DFT results

| Crystal | Symmetry | Case | experiment | Method | Result |
|---|---|---|---|---|---|
| Cu2AuGa8 | P4/mmm | (111) face | - | r2SCAN | E_surf 0.8 J/m2 |
| Hg3Se2S | C2 | - | - | r2SCAN+rVV10 | magnetization M 0.0 μB/atom |
| CsBiSb | C2/m | - | - | r2SCAN+rVV10 | magnetization M 0.0 μB/atom |
| SrMgNiH4 | P213 | - | volume 11.71 Å³/atom (diffraction) | r2SCAN | average volume per atom 12 Å^3/atom |
| Be2Ge3O8 | C2/m | - | - | r2SCAN | ΔEf -2.2 eV/atom |
| CaAg5Cd | I-4m2 | - | - | PBEsol | bulk modulus B 85 GPa |
| magnesium telluride | P6422 | - | MgTe (F-43m): band gap 3.5 eV (quoted in the Experimental column of Table 1); MgTe (phase not stated): band gap 3.49 eV | HSE06 | computed minimum direct band gap 2.54 eV; computed band gap including spin-orbit coupling 2.48 eV |
| CuBe4CoO6 | P-3m1 | temperature: 300, grain: 1000 | - | r2SCAN+U | r²SCAN+U Boltzmann transport lattice thermal conductivity κ_lat along [001] at 300 K 43.45 W/m·K |
| LuSn3 | Cmcm | - | - | r2SCAN | shear modulus 36 GPa; Young's modulus 92 GPa |
| Na2Zn15Al2 | R-3m | - | - | PBEsol | average volume per atom 16 Å^3/atom |
| Ra2HfSi2O8 | P4bm | - | - | r2SCAN | average volume per atom 16 Å^3/atom |
| TlIn3S3 | Pnnm | - | - | HSE06 | computed minimum direct band gap 1.44 eV |